DFT results

At the DFT-r2SCAN level, Nb2Cu4TlKS8 (Pm) ((100)-plane biaxial strain: -2%) shows an E_strained − E_unstrained of 2.936 meV atom⁻¹ and a ⟨σ∥⟩ (tension positive) of -1.060 GPa.
According to MACE-MPA-0 (machine-learned potential), Cu3Ga intermetallic (I4/mmm) (remark: without LO-TO splitting) has a highest phonon wavenumber at q = 0 (without LO–TO splitting) of 212 cm^-1.
According to r²SCAN+rVV10, L12 TiIr3 (Pm-3m) has a volume per atom of 14.3 Å^3/atom. When TiIr3 (Pm-3m) is measured, the volume is 14.36 Å³/atom (diffraction).
At the BEEF-vdW level, WGeSi (I4mm) shows a calculated band gap of 0.00 eV.
At the B1WC level, chalcopyrite SnZnN2 (I-42d) shows a calculated band gap of 1.19 eV.
At the rev-vdW-DF2 level, CdI2-type HfSe2 ((0001)-plane biaxial strain: +0.75%) shows an E_strained − E_unstrained of 0.814 meV atom⁻¹ and a ⟨σ∥⟩ (tension positive) of 0.992 GPa.
At the DFT (LDA) level, Ga2InAsSb2 (P3m1) ((0001)-plane biaxial strain: -3.6%) shows a volume per atom of 26.5 Å^3/atom.
According to r²SCAN-L, MnWPt10 intermetallic (C2/m) (remark: not the ground state) has a degree of spin polarisation around EF of 3.48 % and a highest spin magnetic moment among all atomic sites of 4.000 Bohr magnetons.